Compound & Symmetry & System & experiment & Method & Remark & Result \\
\hline
cubic K$_{2}$Sn$_{2}$O$_{3}$ & - & Ge$_{\mathrm{Sn}}$, substitution level 1/8 & - & LDA & doubtful: it includes the strain energy of another functional's geometry & energy of substitution -0.08 eV \\
SnO & Pnma, no. 62 & atomically thin sheet, 4-layer stack & SnO (P4/nmm): optical gap 4.2 eV (nanostructure, 1 layer, electron energy-loss onset) & HSE06 & - & theoretical band gap E$_{g}$ 2.49 eV \\
MgCd$_{2}$Zn$_{3}$O$_{6}$ & Cm, no. 8 & - & - & PET-OMat-S (machine-learned potential) & - & bulk elastic modulus 111 GPa \\
fcc K & - & O$_{\mathrm{i}}^{0}$, 27-atom supercell & - & PBEsol & - & largest displacement magnitude among host-lattice atoms 0.634 Å \\
D023 ZrAl$_{3}$ & I4/mmm, no. 139 & - & volume 17.26 Å³/atom (diffraction) & EAM (force field) & - & mean atomic volume 18.5 Å3/atom \\
NiSi$_{2}$ (11-20) & P-3m1, no. 164 & 7.1 Å thin film & - & MACE-MPA-0 (machine-learned potential) & - & specific surface energy 1.18 J m-2 \\
RuPd$_{2}$NiGe$_{2}$ & P-4m2, no. 115 & - & - & PBE & - & lattice parameter a 3.695 Å; lattice constant c 6.489 Å \\
ScInO$_{3}$ & R32, no. 155 & - & - & HSE06 & - & theoretical band gap E$_{g}$ 4.47 eV \\